Simulation summary

V₂Ni₃Si in P6₃/mmc; r2SCAN; largest atomic moment: 1.28 μB; magnetisation: 0.64 T; size of the spin polarisation at Fermi level: 2 %; lead of parallel spins over the best other order: 10 meV per magnetic atom
cubic SrTiO₃ in Pm3̄m; r²SCANh; volume: 11.8 Å³/atom; vs experiment: volume = 11.91 Å³/atom (diffraction)
Cu₃Co₃O₈ in Pmm2; r2SCAN; density: 6.15 g/cm³; energy above competing phases: 41 meV/atom; cohesive energy: 4.49 eV/atom; states at Fermi level: 0.31 per eV per atom
ordered Ti₂W₀.₅Mo₀.₅Al in P4/mmm; r2SCAN; volume: 15.9 Å³/atom
Mn₂SnO₆ in P4₂/mnm; r²SCAN+U; energy of formation: -1.83 eV/atom
CuNiS₄ in P2₁/c; PBE; theoretical band gap: 0.00 eV
Cu2ICl in P-4m2; r²SCAN+rVV10; energy of formation: -0.35 eV/atom
C₂N₂S₂ in P2₁2₁2; r²SCAN+D4; density: 1.57 g/cm³; energy above competing phases: 577 meV/atom
LiMnVO₄ in Cmcm; r²SCAN+U; energy of formation: -2.38 eV/atom
Fe(OH)Cl₂·H₂O in P1; r²SCAN+rVV10; largest atomic moment: 3.73 μB; magnetisation: 0.00 T; lead of parallel spins over the best other order: -122.2 meV per magnetic atom
TiBeSi in P6̄m2; r2SCAN; shear modulus: 110 GPa; Young's modulus: 262 GPa
Li₄Eu₃Sb₄ in Immm; r²SCAN+rVV10; density: 6.03 g/cm³; energy above competing phases: -6 meV/atom; cohesive energy: 3.31 eV/atom; states at Fermi level: 0.36 per eV per atom
Cd3Cr2O6 in C2/m; r²SCAN+U; density: 6.55 g/cm³; energy above competing phases: 85 meV/atom
RbCdBr₃ in Pm3̄m; r²SCAN+rVV10; theoretical band gap: 1.48 eV
CsPb₂I₅ in Cmmm; r²SCAN+rVV10; energy of formation: -0.96 eV/atom
RbCaSb in P4/nmm; r²SCANh; volume: 41.1 Å³/atom
Ba₆V₂W₂O₁₇ in R3m; r2SCAN; volume: 15.2 Å³/atom
SrLu2O2F4 in P-3m1; r²SCAN+rVV10; density: 7.57 g/cm³; cohesive energy: 6.45 eV/atom
rhombohedral La₂NiMnO₆ in R3̄, transition: Curie; r²SCAN+U fit to orders, Monte Carlo; Curie temperature by the fit to orders: 258 K; vs experiment: La2NiMnO6 (B-site ordered perovskite): Curie temperature = 280 K
ZrCl in P3̄m1; linear response in PBEsol; electron-phonon coupling λ: 0.98
NbFe₂P₂ in Pnma; r2SCAN; net moment: 0.00 μB/atom
Mg₂HfO₄ in Imma; r2SCAN; energy of formation: -3.26 eV/atom
La₅Cr₃Tc₃O₁₈ in P3; r2SCAN; energy of formation: -2.82 eV/atom
Na₃Lu₃Te₂O₁₂ in P1; a learned potential, which relaxed it where DFT didn't; volume, as a learned potential alone relaxes it: 12.10 Å³ per atom; formation energy, as a learned potential alone relaxes it: -2.540 eV per atom; energy above rivals, as a learned potential alone relaxes it: -4 meV per atom